When the tin magnesium telluride SnMgTe$_{2}$ in R-3m, #166 is calculated with DFT-PBEsol, the volumetric mass density is 5.757 g/cm3, the avg. NN distance r$_{NN}$ is 3.023 angstrom, the unit-cell parameter a is 4.339 angstrom, the c-axis lattice parameter is 21.13 angstrom and the average Mg-site bond length (6 nearest neighbors) is 2.982 angstrom.
When the silver lithium manganese oxide AgLiMn$_{2}$O$_{4}$ in Pmm2, #25 is calculated with DFT-PBEsol, the volumetric mass density is 5.594 g/cm3, the avg. NN distance r$_{NN}$ is 1.994 angstrom, the unit-cell parameter a is 2.969 angstrom, the b is 4.019 angstrom, the c-axis lattice parameter is 7.182 angstrom and the average Ag-site bond length (6 nearest neighbors) is 2.564 angstrom.
When Sn$_{3}$CO$_{8}$ in Cmmm, #65 is calculated with DFT-PBEsol, the volumetric mass density is 6.465 g/cm3, the avg. NN distance r$_{NN}$ is 1.840 angstrom, the unit-cell parameter a is 6.482 angstrom, the b is 6.592 angstrom, the c-axis lattice parameter is 5.964 angstrom and the average Sn-site bond length (6 nearest neighbors) is 2.062 angstrom.
When ZrNbCN in R3m is calculated with DFT-PBE, the volumetric mass density is 7.408 g/cm3, the avg. NN distance r$_{NN}$ is 2.251 angstrom, the unit-cell parameter a is 3.212 angstrom, the c-axis lattice parameter is 15.81 angstrom and the average Zr-site bond length (6 nearest neighbors) is 2.302 angstrom.
Experimentally, SiS2 (I-42d) has a = 5.42, c = 8.718 Å (X-ray diffraction). Experimentally, SiS2 (orthorhombic, Ibam) has a density of 2.02 g/cm³. We ran PBE+D3(BJ) on HP3-silicon disulfide and found that its volumetric mass density is 2.409 g/cm3, its avg. NN distance r$_{NN}$ is 2.141 angstrom, its unit-cell parameter a is 5.383 angstrom, its c-axis lattice parameter is 8.773 angstrom and its shortest distance between silicon and a neighbouring atom is 2.141 angstrom.
When Sn3Si in R3m is calculated with DFT-PBE, the volumetric mass density is 4.945 g/cm3, the avg. NN distance r$_{NN}$ is 2.694 angstrom, the unit-cell parameter a is 4.493 angstrom, the c-axis lattice parameter is 22.14 angstrom and the average Sn-site bond length (4 nearest neighbors) is 2.782 angstrom.
When HfTeSe in P3m1 is calculated with rev-vdW-DF2, the volumetric mass density is 7.780 g/cm3, the avg. NN distance r$_{NN}$ is 2.742 angstrom, the unit-cell parameter a is 3.826 angstrom, the c-axis lattice parameter is 6.482 angstrom and the average Hf-site bond length (6 nearest neighbors) is 2.779 angstrom.
When the strontium lead hafnium oxide Sr$_{2}$PbHfO$_{6}$ in Pmm2, #25 is calculated with DFT-PBE, the volumetric mass density is 7.237 g/cm3, the avg. NN distance r$_{NN}$ is 2.187 angstrom, the unit-cell parameter a is 4.190 angstrom, the b is 8.406 angstrom, the c-axis lattice parameter is 4.280 angstrom and the average Pb-site bond length (6 nearest neighbors) is 2.143 angstrom.
We ran DFT-PBEsol on the Fe-Co-Ni compound Fe$_{2}$Co$_{3}$Ni$_{3}$ in Pmmm, #47 and found that its volumetric mass density is 9.123 g/cm3, its avg. NN distance r$_{NN}$ is 2.450 angstrom, its unit-cell parameter a is 3.474 angstrom, its b is 3.509 angstrom, its c-axis lattice parameter is 6.937 angstrom and its average Co-site bond length (12 nearest neighbors) is 2.464 angstrom.
We ran DFT-PBEsol on ZrTaWC3 in P-3m1 (P-3m1 configuration, 0% heteroatomic pairs) and found that its volumetric mass density is 12.16 g/cm3, its avg. NN distance r$_{NN}$ is 2.221 angstrom, its unit-cell parameter a is 3.165 angstrom and its c-axis lattice parameter is 15.49 angstrom.
When the Co-Mo compound CoMo in Pm-3m, #221 is calculated with DFT-PBEsol, the volumetric mass density is 9.899 g/cm3, the avg. NN distance r$_{NN}$ is 2.565 angstrom, the unit-cell parameter a is 2.962 angstrom and the average Co-site bond length (8 nearest neighbors) is 2.565 angstrom.
When TaHf2C2Si in P3m1 is calculated with DFT-PBEsol, the volumetric mass density is 11.99 g/cm3, the avg. NN distance r$_{NN}$ is 2.311 angstrom, the unit-cell parameter a is 3.218 angstrom, the c-axis lattice parameter is 18.23 angstrom and the mean first-shell distance ⟨R⟩ for the Hf site is 2.257 angstrom.
When CSiO4 in P321 is calculated with DFT (r2SCAN), the volumetric mass density is 2.552 g/cm3, the avg. NN distance r$_{NN}$ is 1.472 angstrom, the unit-cell parameter a is 4.422 angstrom, the c-axis lattice parameter is 7.999 angstrom and the average C-site bond length (4 nearest neighbors) is 1.419 angstrom.
When ZnHgSiTe$_{4}$ in I-4, #82 is calculated with DFT-PBE, the volumetric mass density is 5.702 g/cm3, the avg. NN distance r$_{NN}$ is 2.616 angstrom, the unit-cell parameter a is 6.403 angstrom, the c-axis lattice parameter is 11.43 angstrom and the average Te-site bond length (3 nearest neighbors) is 2.705 angstrom.
We ran DFT-PBEsol on the scandium barium tantalum oxide ScBa$_{2}$TaO$_{6}$ in Pmm2, #25 and found that its volumetric mass density is 7.167 g/cm3, its avg. NN distance r$_{NN}$ is 2.155 angstrom, its unit-cell parameter a is 4.084 angstrom, its b is 8.274 angstrom, its c-axis lattice parameter is 4.090 angstrom and its average Ba-site bond length (6 nearest neighbors) is 2.816 angstrom.
We ran DFT-PBE on YInN2 in P4/nmm and found that its volumetric mass density is 6.893 g/cm3, its avg. NN distance r$_{NN}$ is 2.309 angstrom, its unit-cell parameter a is 3.443 angstrom, its c-axis lattice parameter is 9.421 angstrom and its average Y-site bond length (6 nearest neighbors) is 2.421 angstrom.
When Zn2SeTe in C2/m is calculated with rev-vdW-DF2, the volumetric mass density is 5.858 g/cm3, the avg. NN distance r$_{NN}$ is 2.625 angstrom, the unit-cell parameter a is 13.42 angstrom, the b is 3.745 angstrom, the c-axis lattice parameter is 7.614 angstrom and the lattice parameter β (conventional cell) is 92.22 °.
When Pb2Ag2CTe in P-6m2 is calculated with DFT-PBEsol, the volumetric mass density is 9.202 g/cm3, the avg. NN distance r$_{NN}$ is 2.694 angstrom, the unit-cell parameter a is 4.379 angstrom, the c-axis lattice parameter is 8.364 angstrom and the average Pb-site bond length (6 nearest neighbors) is 3.024 angstrom.
When GeSi$_{3}$C$_{4}$ in P3m1, #156 is calculated with DFT-PBEsol, the volumetric mass density is 3.938 g/cm3, the avg. NN distance r$_{NN}$ is 1.899 angstrom, the unit-cell parameter a is 3.124 angstrom, the c-axis lattice parameter is 10.23 angstrom and the average Ge-site bond length (4 nearest neighbors) is 1.953 angstrom.
When TiTaGe2 in P4/mmm is calculated with DFT-PBEsol, the volumetric mass density is 9.787 g/cm3, the avg. NN distance r$_{NN}$ is 2.756 angstrom, the unit-cell parameter a is 3.361 angstrom, the c-axis lattice parameter is 5.618 angstrom and the average Ge-site bond length (12 nearest neighbors) is 2.869 angstrom.
We ran DFT-PBE on the cadmium mercury telluride CdHgTe$_{2}$ in R3m, #160 and found that its volumetric mass density is 6.460 g/cm3, its avg. NN distance r$_{NN}$ is 2.871 angstrom, its unit-cell parameter a is 4.695 angstrom, its c-axis lattice parameter is 22.95 angstrom and its average Te-site bond length (4 nearest neighbors) is 2.873 angstrom.
In the lab, ZnTe (zincblende, F-43m) shows a density of 5.636 g/cm³. We ran DFT-PBEsol on B1 zinc telluride and found that its volumetric mass density is 7.066 g/cm3, its avg. NN distance r$_{NN}$ is 2.830 angstrom, its unit-cell parameter a is 5.661 angstrom and its shortest distance between zinc and a neighbouring atom is 2.830 angstrom.
Experimentally, BiPtLu (F-43m) has a = 6.586 Å (295 K, powder X-ray diffraction refinement). When half-Heusler BiPtLu in F-43m, #216 is calculated with DFT-PBE, the volumetric mass density is 12.89 g/cm3, the avg. NN distance r$_{NN}$ is 2.893 angstrom, the unit-cell parameter a is 6.682 angstrom and the average Lu-site bond length (4 nearest neighbors) is 2.893 angstrom.
When the gallium aluminum arsenide Ga$_{2}$AlAs$_{3}$ in Imm2, #44 is calculated with DFT-PBEsol, the volumetric mass density is 4.750 g/cm3, the avg. NN distance r$_{NN}$ is 2.453 angstrom, the unit-cell parameter a is 4.014 angstrom, the b is 12.03 angstrom, the c-axis lattice parameter is 5.664 angstrom and the average As-site bond length (4 nearest neighbors) is 2.455 angstrom.
When ZrCaB$_{4}$C$_{4}$ in P4/m, #83 is calculated with DFT-PBEsol, the volumetric mass density is 3.918 g/cm3, the avg. NN distance r$_{NN}$ is 1.730 angstrom, the unit-cell parameter a is 5.311 angstrom, the c-axis lattice parameter is 3.345 angstrom and the average Zr-site bond length (16 nearest neighbors) is 2.612 angstrom.
When GaSbSe2Te in R3m is calculated with PBE+D3(BJ), the volumetric mass density is 6.256 g/cm3, the avg. NN distance r$_{NN}$ is 2.736 angstrom, the unit-cell parameter a is 3.977 angstrom, the c-axis lattice parameter is 27.73 angstrom and the average Ga-site bond length (6 nearest neighbors) is 2.766 angstrom.
When the tantalum zirconium nitride TaZrN$_{2}$ in P-6m2, #187 is calculated with DFT-PBEsol, the volumetric mass density is 11.28 g/cm3, the avg. NN distance r$_{NN}$ is 2.213 angstrom, the unit-cell parameter a is 3.037 angstrom, the c-axis lattice parameter is 5.532 angstrom and the average Ta-site bond length (6 nearest neighbors) is 2.192 angstrom.
We ran DFT-PBEsol on the sodium platinum germanide NaPtGe$_{3}$ in I4mm, #107 and found that its volumetric mass density is 7.367 g/cm3, its avg. NN distance r$_{NN}$ is 2.626 angstrom, its unit-cell parameter a is 4.350 angstrom, its c-axis lattice parameter is 10.39 angstrom and its average Na-site bond length (17 nearest neighbors) is 3.380 angstrom.
In the lab, WN (phase not stated) shows a density of 15940 kg/m³. We ran DFT-PBEsol on tungsten mononitride in P6$_{3}$/mmc, #194 and found that its volumetric mass density is 16.39 g/cm3, its avg. NN distance r$_{NN}$ is 2.161 angstrom, its unit-cell parameter a is 2.836 angstrom, its c-axis lattice parameter is 11.51 angstrom and its shortest distance between tungsten and a neighbouring atom is 2.142 angstrom.
When H$_{2}$CdSiO$_{4}$ in Pm, #6 is calculated with DFT-PBEsol, the volumetric mass density is 5.222 g/cm3, the avg. NN distance r$_{NN}$ is 1.385 angstrom, the unit-cell parameter a is 4.514 angstrom, the b is 2.888 angstrom, the c-axis lattice parameter is 5.042 angstrom and the lattice parameter β (conventional cell) is 92.37 °.
When the Co-Pt-Pd-Mn compound CoPtPdMn in Pmmm, #47 is calculated with DFT-PBE (remark: not the ground state), the volumetric mass density is 12.30 g/cm3, the avg. NN distance r$_{NN}$ is 2.688 angstrom, the unit-cell parameter a is 3.729 angstrom, the b is 3.871 angstrom, the c-axis lattice parameter is 3.885 angstrom and the average Mn-site bond length (12 nearest neighbors) is 2.707 angstrom.
We ran DFT (r2SCAN) on the silver copper antimonide AgCu$_{2}$Sb in F-43m, #216 and found that its volumetric mass density is 8.920 g/cm3, its avg. NN distance r$_{NN}$ is 2.784 angstrom, its unit-cell parameter a is 6.428 angstrom and its average Sb-site bond length (8 nearest neighbors) is 2.784 angstrom.